[GW (G₀W₀@r2SCAN)] MgSeO4 in Pnma: calculated Eg = 7.2 eV
[DFT-HSE06] hexagonal TaSnS2 in P6_3/mmc: calculated Eg = 0.0 eV [observed: band gap 0 eV (a metal, no gap)]
[DFT-HSE06] triclinic C13H8BrClFNO in P-1: calculated Eg = 3.0 eV
[DFT-HSE06] CsCo2PdCl8 in R-3: calculated Eg = 1.3 eV
[DFT-HSE06] rhombohedral AlNaCs2H6 in R-3m: calculated Eg = 3.6 eV
[DFT-r2SCAN] hexagonal GaZnTm in P6_3/mmc (remark: 4f levels left out): calculated Eg = 0.0 eV
[r2SCAN+rVV10] cubic PdPbRb2Br6 in Fm-3m: calculated Eg = 0.4 eV
[DFT-HSE06] rhombohedral Co3NiAs3S5 in R3: calculated Eg = 0.0 eV